Computed values

GW (G₀W₀@r2SCAN) gives Cs2KScBr6 (I4/m) a computed bandgap energy of 6.48 eV. r2SCAN gives Tl2MgSnS4 (I-42m, no. 121) a computed bandgap energy of 1.21 eV. r2SCAN gives LuMoB4 (Cmmm, no. 65) a mass per unit volume of 8.49 g/cc, an E_coh per atom of 6.46 eV/atom and a N(EF) of 0.049 per eV per atom. r2SCAN+D4 gives LiLaP2Se6 (R3) (gap: HSE06, wavelength: 589, thickness: 500) a computed Kane energy parameter of the lowest vertical band-to-band transition of 0.06 eV. r2SCAN gives SrMn2Sb2 (P-3m1, no. 164) a bulk modulus of 45 GPa. r2SCAN predicts that LaCo5P3 (Cmcm, no. 63) has a mean atomic volume of 13.1 Å3/atom. PBE gives Ni3Sn2S2 (R-3m, no. 166) a mass per unit volume of 6.72 g/cc, an E_compound − E_competing phases of -18 meV/atom, an E_coh per atom of 4.20 eV/atom and a N(EF) of 0.53 per eV per atom. As measured, Ni3Sn2S2 (R-3m) has a density of 6.97 g/cm³ (rhombohedral, calculated from X-ray cell). PBE predicts that gadolinium(III) hydroxide (P21, no. 4) (compare: structure) has a PBE-optimized volume of 9.74 Å3/atom, a ΔEf (PBE) of -1.883 eV/atom and a maximum atomic magnetic moment (PBE) of 6.84 μB. Experimentally, Gd(OH)3 (P63/m) has a volume of 9.00 Å³/atom (diffraction). r2SCAN predicts that Sc2ThS4 (C2/m) has a formation energy from the elements of -2.17 eV/atom. HSE06 gives K2HgO2 (I4/mmm) a computed lowest direct bandgap of 3.75 eV, a mass per unit volume of 4.74 g/cc and an E_compound − E_competing phases of -228 meV/atom. a learned potential, on a structure that the potential relaxed and DFT didn't gives Ti3Ga2 (P4/m) a V_MLIP (MLIP-relaxed geometry, not DFT-relaxed) of 15.96 Å3/atom, a MLIP formation energy (MLIP-relaxed structure, no DFT relaxation) of -0.404 eV/atom and a MLIP energy above competing phases (MLIP-relaxed structure, no DFT relaxation) of 41 meV/atom. the learned potential PET-OMATPES, at its own relaxed structure and not DFT's gives Lu3Cr2F15 (R-3m, no. 166) a volume V from ML-potential-only geometry optimization of 16.48 Å3/atom, a formation energy E_f from a purely MLIP-based relaxation of -3.928 eV/atom and an energy above hull after MLIP-only relaxation of 44 meV/atom. HSE06 predicts that lithium hexafluorotantalate (P42/m, no. 84) has a computed lowest direct bandgap of 8.41 eV. r2SCAN+rVV10 predicts that zinc carbodiimide (I-42d, no. 122) has an energy released on O2 uptake of 5.34 eV per molecule and an O2 uptake by weight in the first reaction step of 15.2 %. r2SCAN+D4 predicts that triniobium octaiodide (P3m1, no. 156) has a largest site-resolved magnetic moment of 0.20 μB, a magnetic polarization J of 0.00 T and an energy of the lowest non-ferromagnetic order relative to the ferromagnetic state of -3 meV per magnetic atom. r2SCAN gives FeSeS (P21/c, no. 14) a computed lowest direct bandgap of 1.31 eV. PBE gives KZnSb2 (P4/nmm, no. 129) a formation energy from the elements of -0.25 eV/atom. HSEsol predicts that BaAg2SiTe4 (I-42m) has a net magnetic moment μ of 0.00 Bohr magnetons per atom. r2SCAN gives Ca2Hf3Ta2O13 (P-1, no. 2) a mass per unit volume of 7.75 g/cc, an E_compound − E_competing phases of 70 meV/atom and an E_coh per atom of 7.28 eV/atom. r2SCAN gives Rb2C2O5 (P-1, no. 2) a mean atomic volume of 17.3 Å3/atom. r2SCAN predicts that NbPtSi (Pnma) has a shear modulus of 90.1 GPa and a modulus of elasticity in tension of 239 GPa. r2SCAN predicts that SrAu2 (P6/mmm, no. 191) has a net magnetic moment μ of 0.00 Bohr magnetons per atom. HSE06 predicts that caesium tetrafluoroargentate(III) (I4/mcm, no. 140) has a computed lowest direct bandgap of 4.13 eV. HSE06 gives CsICl2 (R-3m) a computed lowest direct bandgap of 3.63 eV.